Y2Cu3Ga5 (Ibam), (101) facet / r2SCAN / vacuum work function: 4.08 eV
Zr4CN3 (R-3m), (01-18) surface / r²SCAN+rVV10 / vacuum work function: 2.46 eV
CaB6 (Pm-3m), (111) facet / r2SCAN / vacuum work function: 4.65 eV; vs experiment: CaB6 (Pm-3m): work function 2.86 eV (thermionic emission)
V3Cr2 (I4/mmm), (001) facet / r2SCAN / vacuum work function: 3.39 eV
delta-Sb2Te, (01-13) facet / r²SCAN+rVV10 / vacuum work function: 4.36 eV
Sb2AsSe (R-3m), (0001) facet / r²SCAN+rVV10 / vacuum work function: 4.68 eV
TmFe3Si2 (P6/mmm), (30-31) facet / r2SCAN / vacuum work function: 3.86 eV
Zr6AlTe2 (P-62m), (10-10) facet / r2SCAN / vacuum work function: 3.60 eV
Sr2Cu3Ge5 (Ibam), (101) facet / r2SCAN / vacuum work function: 3.73 eV
theta-CuGa2, (100) facet / r2SCAN / vacuum work function: 4.37 eV
τ-boride Ti3Ni20B6, (111) facet, spin-paired calculation / r2SCAN / vacuum work function: 4.70 eV
Zr5Al3 (I4/mcm), (210) facet / r2SCAN / vacuum work function: 3.99 eV; vs experiment: Zr5Al3 (phase not stated): work function 3 eV (1550 K, approximate)
LaPd3Pt2 (Cmmm), (201) facet / r2SCAN / vacuum work function: 4.35 eV
Hf4Se (I-42d), (101) facet / r2SCAN / vacuum work function: 3.73 eV
SnSe2 (I4/mcm), (201) surface / r²SCAN+rVV10 / vacuum work function: 5.07 eV; vs experiment: SnSe2 (1T (CdI2-type), P-3m1): work function 5.35 eV (film, (001) face, UPS)
Ac3P2S (Immm), (105) facet / PBEsol / vacuum work function: 2.61 eV
SrGa5 (P6/mmm), (10-11) surface / r²SCAN+rVV10 / vacuum work function: 4.04 eV
Er6CoTe2 (Amm2), (011) facet / r²SCAN+rVV10 / vacuum work function: 3.11 eV
MgPd2Al (P4/mmm), (110) surface / r2SCAN / vacuum work function: 4.42 eV
Hf5Si3 (P63/mcm), (10-11) facet / r2SCAN / vacuum work function: 3.63 eV
LiNi2Sn (Fm-3m), (111) surface, no spin / r2SCAN / vacuum work function: 3.06 eV
Ag2Au5 (C2/c), (201) facet / r2SCAN / vacuum work function: 4.95 eV
CaPt2Zn4 (P42/mnm), (100) facet / r2SCAN / vacuum work function: 3.31 eV
SmPdSn (Pnma), (100) facet / r2SCAN / vacuum work function: 2.61 eV